Crystal & Symmetry & System & lab value & Functional & Remark & Result \\
\hline
LiSc & P4/nmm & 2 + 2 superlattice & - & LDA & - & calculated band gap 0.00 eV \\
YLaCF & R3m & 1:1 superlattice & - & PET-MAD-S 1.6 (machine-learned potential) & - & shear modulus (Hill average) 50.86 GPa; Young's modulus (Hill average) 124.0 GPa; highest zone-centre vibration of the computed cell 424.3 cm⁻¹ \\
Bi$_{2}$SeTe$_{2}$ & - & nanosheet & - & r²SCAN & doubtful: it includes the strain energy of another functional's geometry & formation energy -0.32 eV per atom \\
MoTe$_{2}$ & - & nanosheet & - & optB86b-vdW & doubtful: it includes the strain energy of another functional's geometry & formation energy -0.16 eV per atom \\
WSe$_{2}$ & - & nanosheet, two monolayers in the same orientation, selenium above tungsten & - & HSE06@PBE & doubtful & electron affinity 3.36 eV \\
wurtzite GaSb & P6$_{3}$mc & - & GaSb (P63mc): band gap 0.84 eV (nanostructure, monochromated valence EELS onset) & HSE06 & - & calculated band gap 0.60 eV \\
Th$_{2}$N$_{2}$BrCl & P4mm & 1:1 superlattice & - & r²SCAN & - & bulk modulus 64 GPa \\
ordered In$_{0.5}$Ga$_{0.5}$S & Pmn2$_{1}$ & - & - & PET-OMAD-S (machine-learned potential) & - & volume 21.4 Å³ per atom \\
MoSSe & - & nanosheet, double layer, interlayer rotation 180°, S at the Mo top site & - & PBE+D3(BJ) & - & binding energy of the two layers 0.523 J/m² \\
Bi$_{2}$Se$_{2}$Te & - & nanosheet, two monolayers in the same orientation, selenium above bismuth & - & LAK & - & electron affinity 4.43 eV \\
Ga$_{4}$PAsSb$_{2}$ & Cm & - & - & PBEsol & - & volume 24.9 Å³ per atom \\
Nb$_{2}$VTaN$_{4}$ & Pmm2 & 1:1 superlattice & - & AM05 & - & formation energy -1.47 eV per atom \\
Ni$_{4}$PtCuFe$_{2}$ & P2/m & 1:1 superlattice & - & PBE & - & mean distance from Pt to its 12 nearest neighbours 2.595 Å; mean distance from Cu to its 12 nearest neighbours 2.550 Å \\
SnSb2Te4 & - & sheet, two layers, turned 180°, Te over Sb & - & PBE & doubtful & electron affinity 4.29 eV \\
TiSe2 & - & sheet, two layers, parallel, Se over a deeper Se & - & optB88-vdW & - & work function 5.68 eV \\
monoclinic Cd2 O8 S1 Se1 & C2/m & periodic 2/2 multilayer & - & PBE & - & calculated band gap 1.98 eV \\
GdScO3 & P3m1 & 1 + 1 superlattice & - & PBEsol & doubtful & hole mass (harmonic mean over directions) 0.940 m_e \\
SnZnSe2 & - & sheet, two layers, parallel, Se over Zn & - & LDA & - & binding energy of the two layers 0.272 J/m² \\
Sn$_{2}$MgI$_{3}$Br$_{3}$ & P$\bar{3}$1m & 2:2 superlattice & - & LDA & - & mean electron effective mass 0.29 electron masses \\
SnZrSi$_{4}$C$_{2}$Ge$_{4}$ & Pmm2 & 1:1 superlattice & - & SevenNet-0 (machine-learned potential) & - & bulk modulus 88 GPa \\
ordered CaTe$_{0.5}$Se$_{0.5}$ & P4/mmm & 3:3 superlattice & - & PET-MAD-S 1.6 (machine-learned potential) & - & volume 29.5 Å³ per atom \\
Pd$_{2}$SrAsSb & I4mm & - & - & LDA & - & density of states within about 0.4 eV of the Fermi level 0.417 states/eV per atom \\
CoRhRuTa & Pmmm & - & - & PBE & - & volume 14.0 Å³ per atom \\
Hf$_6$AlSn & Pm$\bar{3}$, cubic & - & - & PBEsol & - & formation energy -0.21 eV per atom \\